Computed values

cadmium zinc sulfide CdZn7S8 (Pm), substitutional Hg on the Zn site (site 4 of 7), 1 out of 14; DD-r²SCANH; calculated largest gap near E_F: 3.354 eV; calculated highest occupied to lowest unoccupied eigenvalue gap: 3.354 eV
CsICl6 (R-3m), neutral missing Cs atom, 32 atoms/cell; r2SCAN meta-GGA; calculated largest gap near E_F: 2.478 eV; calculated highest occupied to lowest unoccupied eigenvalue gap: 0.000 eV
copper zinc tin sulfide (I-4), substitutional Ga on the Cu site (site 1 of 2), 1 out of 10; HSE06 hybrid DFT (remark: doubtful); calculated largest gap near E_F: 0.865 eV
calcium metagermanate wollastonite (P-1); DD-r²SCANH; calculated largest gap near E_F: 7.346 eV; calculated highest occupied to lowest unoccupied eigenvalue gap: 7.346 eV
molybdenum sulfide Mo3S4 (R-3), substitutional Br on the S site (3-fold site), 1 out of 16; r²SCAN+D3(BJ); calculated largest gap near E_F: 0.533 eV; calculated highest occupied to lowest unoccupied eigenvalue gap: 0.000 eV; vs observed: undoped Mo3S4 (Mo6PbS8 type, R-3): band gap = 0 eV (a metal, no gap)
barium zirconium palladium oxide Ba2ZrPdO6 (Fm-3m); HSE06 hybrid DFT; calculated largest gap near E_F: 2.784 eV; calculated highest occupied to lowest unoccupied eigenvalue gap: 2.784 eV
magnesium cadmium mercury telluride MgCd3Hg2Te6 (P3m1), substitutional In on the Cd site (site 1 of 3), 1 out of 9; AK13; calculated largest gap near E_F: 0.655 eV; calculated highest occupied to lowest unoccupied eigenvalue gap: 0.000 eV
lanthanum(III) sulfide (C2/m), substitutional Bi on the S site (site 2 of 2), doped with 5.56% bismuth; HSE06 hybrid DFT; calculated largest gap near E_F: 0.842 eV; calculated highest occupied to lowest unoccupied eigenvalue gap: 0.842 eV; net spin magnetisation per cell: 1 μB; largest local magnetic moment (spin contribution): 0.521 μB; vs observed: undoped La2S3 (phase not stated): band gap = 2.8 eV
P4N6O (Pnnm), Sb substituting for P (next to 4 N), 1 in 16; DFT (PBEsol); calculated largest gap near E_F: 2.696 eV; calculated highest occupied to lowest unoccupied eigenvalue gap: 2.696 eV
Sn3PO4F3 (P1), substitutional H on the O site (1-fold site), 1 out of 12; r2SCAN meta-GGA; calculated largest gap near E_F: 2.428 eV; calculated highest occupied to lowest unoccupied eigenvalue gap: 0.692 eV; vs observed: undoped Sn3PO4F3 (R3): band gap = 4.31 eV (powder, 295 K, diffuse reflectance)
FrIBrCl (R3m); r2SCAN meta-GGA; calculated largest gap near E_F: 2.333 eV; calculated highest occupied to lowest unoccupied eigenvalue gap: 2.333 eV
Cd2OS (P3m1); HSE06 hybrid DFT; calculated largest gap near E_F: 0.626 eV; calculated highest occupied to lowest unoccupied eigenvalue gap: 0.626 eV
Ga3PAs2 (Pm); HSE06 hybrid DFT; calculated largest gap near E_F: 1.802 eV; calculated highest occupied to lowest unoccupied eigenvalue gap: 1.802 eV
In2Ga2SeTe3 (P3m1); r²SCAN0; calculated largest gap near E_F: 1.391 eV; calculated highest occupied to lowest unoccupied eigenvalue gap: 1.391 eV
cadmium mercury selenide CdHg2Se3 (Cc), substitutional Zn on the Hg site (site 2 of 2), 1 out of 12; r²SCANh; calculated largest gap near E_F: 0.511 eV; calculated highest occupied to lowest unoccupied eigenvalue gap: 0.511 eV
scandium aluminum nitride ScAlN2 (P2/m), neutral H interstitial, 24 atoms/cell; HSE06 hybrid DFT; calculated largest gap near E_F: 1.804 eV; calculated highest occupied to lowest unoccupied eigenvalue gap: 0.000 eV
Pb3HfZr2O9 (P3m1); DFT (PBEsol); calculated largest gap near E_F: 2.997 eV; calculated highest occupied to lowest unoccupied eigenvalue gap: 2.997 eV
Tl5F3Br2 (C2/m); HSE06 hybrid DFT; calculated largest gap near E_F: 2.898 eV; calculated highest occupied to lowest unoccupied eigenvalue gap: 2.898 eV
barium yttrium gold oxide Ba2YAuO6 (Fm-3m), neutral Y-on-Au antisite defect, 40 atoms/cell; DFT (PBEsol) (remark: doubtful); calculated largest gap near E_F: 1.655 eV
4H-ZnS (P63mc), Re substituting for Zn (site 2 of 2), 1 in 16; HSE06 hybrid DFT; calculated largest gap near E_F: 1.393 eV; calculated highest occupied to lowest unoccupied eigenvalue gap: 0.000 eV; vs observed: undoped ZnS (4H, P63mc): band gap = 3.85 eV
indium aluminum arsenide In2AlAs3 (C222_1), substitutional Ge on the As site (next to 2 Al and 2 In), 1 out of 12; HSE06 hybrid DFT; calculated largest gap near E_F: 0.860 eV; calculated highest occupied to lowest unoccupied eigenvalue gap: 0.000 eV
lutetium copper oxide LuCuO2 (P6_3/mmc), substitutional Hf on the Lu site, 1 out of 8; DFT-LDA; calculated largest gap near E_F: 1.761 eV; calculated highest occupied to lowest unoccupied eigenvalue gap: 0.000 eV
Bi3PS3 (P2_1/m), substitutional As on the S site (site 2 of 3), 1 out of 12; r²SCAN+SOC; calculated largest gap near E_F: 0.241 eV; calculated highest occupied to lowest unoccupied eigenvalue gap: 0.000 eV
hafnium zirconium oxide Hf3ZrO8 (Pm), neutral Zr-on-Hf antisite defect (site 3 of 3), 48 atoms/cell; HSE06 hybrid DFT; calculated largest gap near E_F: 4.775 eV; calculated highest occupied to lowest unoccupied eigenvalue gap: 4.775 eV
SnGe2SiSe8 (P2); HSE06 hybrid DFT; calculated largest gap near E_F: 2.659 eV; calculated highest occupied to lowest unoccupied eigenvalue gap: 2.659 eV
Sr2Ca2SbBiO (I4mm), P substituting for Bi, 1 in 5; DFT (PBEsol); calculated largest gap near E_F: 0.724 eV; calculated highest occupied to lowest unoccupied eigenvalue gap: 0.724 eV
K2RbCsOI2 (I4mm), neutral missing Rb atom, 35 atoms/cell; HSE06 hybrid DFT; calculated largest gap near E_F: 1.909 eV; calculated highest occupied to lowest unoccupied eigenvalue gap: 0.593 eV; net spin magnetisation per cell: 1 μB; largest local magnetic moment (spin contribution): 0.912 μB
HfAt4 (P-1), neutral missing Hf atom, 30 atoms/cell; r²SCAN+D3(BJ)-ATM; calculated largest gap near E_F: 0.963 eV; calculated highest occupied to lowest unoccupied eigenvalue gap: 0.963 eV
β-lutetium pyrosilicate, substitutional Se on the O site (site 3 of 3), 1 out of 28; HSE06 hybrid DFT; calculated largest gap near E_F: 5.048 eV; calculated highest occupied to lowest unoccupied eigenvalue gap: 5.048 eV; vs observed: undoped Lu2Si2O7 (C2/m): optical gap = 7.15 eV (10 K, exciton peak in synchrotron VUV luminescence excitation)
rubidium sodium iridium fluoride RbNaIrF6 (P312), neutral Li interstitial, 27 atoms/cell; PBE0; calculated largest gap near E_F: 3.337 eV; calculated highest occupied to lowest unoccupied eigenvalue gap: 0.650 eV; net spin magnetisation per cell: 2 μB; largest local magnetic moment (spin contribution): 0.424 μB
chalcopyrite CuBS2, substitutional Au on the B site, 1 out of 8; TPSSh; calculated largest gap near E_F: 2.112 eV; calculated highest occupied to lowest unoccupied eigenvalue gap: 0.000 eV; vs observed: CuBS2 (I-42d): optical gap = 3.61 eV (at an unstated temperature, by diffuse reflectance, on a powder)
Zn5CdSe3Te3 (Cm), substitutional Au on the Zn site (site 3 of 5), 1 out of 15; DFT (PBEsol); calculated largest gap near E_F: 0.772 eV; calculated highest occupied to lowest unoccupied eigenvalue gap: 0.000 eV